First-principles data

Within r²SCAN, BaVO2S [Pmm2] (+1.5% uniaxial strain along [010]) is found to have a net spin moment of 0.20 μ_B/atom.
Rb<sub>2</sub>InCrF<sub>6</sub> [Fm-3m, cubic] was studied in r²SCAN, where its net spin moment equals 0.00 μ_B/atom.
In<sub>2</sub>MnSnTe<sub>4</sub> [I-42m, tetragonal] was studied in revPBE, where its net spin moment equals 0.00 μ_B/atom.
Ba2HfRuO6 [P4/mmm, tetragonal] (biaxial ε∥ = +0.8%, (001) plane) was studied in r²SCAN (remark: not the ground state), where its net spin moment equals 0.22 μ_B/atom.
Within PBEsol+U, CrRuO3 [R3c] (remark: not the ground state) is found to have a net spin moment of 0.00 μ_B/atom.
Cu2ZnV3O8 [C2/m] was studied in PBE+U, where its net spin moment equals 0.07 μ_B/atom.
Within PBE, MnCoPt<sub>3</sub>Ni<sub>3</sub> [P-4m2, tetragonal] is found to have a net spin moment of 1.12 μ_B/atom.
Within PBE, Fe<sub>3</sub>Sb [Pm-3m, cubic] is found to have a net spin moment of 1.88 μ_B/atom.
CrVO<sub>4</sub> [P-42<sub>1</sub>m, tetragonal] (-2.4% (100) biaxial strain) was studied in PBEsol+U, where its net spin moment equals 0.50 μ_B/atom.
Within PBE, Ti<sub>2</sub>CoCu [P4/mmm, tetragonal] (remark: doubtful) is found to have a net spin moment of 0.09 μ_B/atom.
Within PBEsol, Fe<sub>4</sub>N [Pm-3m, cubic] (FM) is found to have a net spin moment of 1.58 μ_B/atom. Experimentally, Fe4N (Pm-3m) has a saturation moment per atom of 1.8 μB.
MnFePt6 [P4/mmm] (on the lattice of MnFeNi6) was studied in BLYP, where its net spin moment equals 0.93 μ_B/atom.
Be4TiV [F-43m] (+2.4% biaxial strain in the (110) plane) was studied in PBEsol, where its net spin moment equals 0.38 μ_B/atom.
Within PBEsol, FePtNi<sub>6</sub> [Pmm2, orthorhombic] is found to have a net spin moment of 0.89 μ_B/atom.
Within WC, Ni (-1.5% (001) biaxial strain) is found to have a net spin moment of 0.65 μ_B/atom. As measured, unstrained Ni (fcc, Fm-3m) has a saturation moment per atom of 0.6 μB.
KNiP<sub>3</sub>O<sub>9</sub> [R3, rhombohedral] (-0.75% (11-20) biaxial strain) was studied in PBE, where its net spin moment equals 0.14 μ_B/atom.
Mn2NiCuSb2 [R3m] was studied in r²SCAN, where its net spin moment equals 1.50 μ_B/atom.
Within SCAN, Ni<sub>3</sub>TeO<sub>6</sub> [R3, rhombohedral] is found to have a net spin moment of 0.20 μ_B/atom.
An ultrathin sheet of VSSe was studied in PBE, where its net spin moment equals 0.32 μ_B/atom.
Within LDA, bcc Fe is found to have a net spin moment of 2.17 μ_B/atom. In the lab, Fe (Im-3m) shows a saturation moment per atom of 2.2 μB (bcc).
Within WC, RhNi [R-3m, rhombohedral] is found to have a net spin moment of 0.56 μ_B/atom.
LiNbO3-type MnSnO<sub>3</sub> (-4.5% biaxial strain in (0001), no Poisson relaxation) was studied in PBEsol, where its net spin moment equals 0.00 μ_B/atom.
Within r²SCAN, Mn2Pb2SnO8 [C2] is found to have a net spin moment of 0.31 μ_B/atom.
Within r²SCAN, WCoGe [P-62m, hexagonal] is found to have a net spin moment of 0.50 μ_B/atom.
Within r²SCAN+rVV10, VSnSe<sub>4</sub> [P3m1, trigonal] (-3% (0001) biaxial strain) is found to have a net spin moment of 0.18 μ_B/atom.
Within PBE+U, Cs<sub>4</sub>MgNi<sub>3</sub>F<sub>12</sub> [R-3m, rhombohedral] is found to have a net spin moment of 0.30 μ_B/atom.
Within r²SCAN+rVV10, CoRu [P3m1, trigonal] is found to have a net spin moment of 1.09 μ_B/atom.
Within PBE, CeIr<sub>3</sub>B<sub>2</sub> [P6/mmm, hexagonal] (using the LuIr<sub>3</sub>B<sub>2</sub> cell parameters) is found to have a net spin moment of 0.08 μ_B/atom.
Within WC, Fe<sub>2</sub>Ni [Fd-3m, cubic] is found to have a net spin moment of 1.62 μ_B/atom.
Within optB88-vdW, RuTiO<sub>4</sub> [Cmmm, orthorhombic] is found to have a net spin moment of 0.15 μ_B/atom.
Within HSE06, PbBi<sub>2</sub>RuO<sub>6</sub> [R32, rhombohedral] (P = 6 GPa) is found to have a net spin moment of 0.20 μ_B/atom.
Mn [Im-3m, cubic] (P = 6 GPa) was studied in WC (remark: doubtful), where its net spin moment equals 0.59 μ_B/atom.